Computed values

| Crystal | Symmetry | System | Method | Remark | Calculated bandgap energy [eV] | lab value |
|---|---|---|---|---|---|---|
| trigonal HfSSe | No. 156 | - | WC | - | 0.46 | - |
| aluminum oxide chloride | - | 2D sheet, with the lattice vectors of VOCl | HSE | - | 6.91 | - |
| MgZnSn2O6 | R3 | +1.5% biaxial strain in the (0001) plane, other dimensions held | PBE0@PBE | - | 4.30 | - |
| trigonal ZnCd₅S₅Se | No. 156 | - | GGA-PBE | - | 0.72 | - |
| rhombohedral manganese monosulfide | No. 166 | - | GGA-PBE | - | 0.44 | - |
| Al3InN4 | P-43m | P-43m order | SCAN | - | 3.00 | - |
| monoclinic ordered Zr₀.₅Ti₀.₅O₂ | No. 4 | - | GGA-PBE | - | 2.61 | Zr0.5Ti0.5O2 (alloy, Pbcn): band gap 3.65 eV (diffuse reflectance at room temperature) |
| HfSTe | - | 2D sheet, strained +0.5% along both in-plane axes | GGA-PBEsol | - | 0.00 | - |
| monoclinic antimony(III) sulfide | No. 12 | -3% equibiaxial strain in (001) | vdW-DF-C09 | - | 0.62 | unstrained Sb2S3 (orthorhombic, Pnma): band gap 1.72 eV (298 K, direct) |
| tetragonal RuZrSr₃O₇ | No. 107 | - | GGA-PBEsol | - | 0.00 | - |
| Al4PAs3 | Pmm2 | +2.25% biaxial strain in the (001) plane | HSE06@PBE | - | 1.88 | - |
| Fe3PdN | Pm-3m | - | RPBE | - | 0.00 | - |
| cubic manganese hexafluorozirconate | No. 225 | - | GGA-PBE | - | 2.34 | - |
| cubic cesium manganese trifluoride | - | - | GGA-PBE | not the ground state | 2.06 | - |
| cubic perovskite cesium lead trifluoride | - | +0.75% axial strain in the [001] direction | GGA-PBEsol | - | 2.51 | - |
| MoSe2 | - | sheet, +1.2% uniaxial strain in its plane, at right angles to a shortest lattice vector | HSE06@PBE | - | 1.86 | - |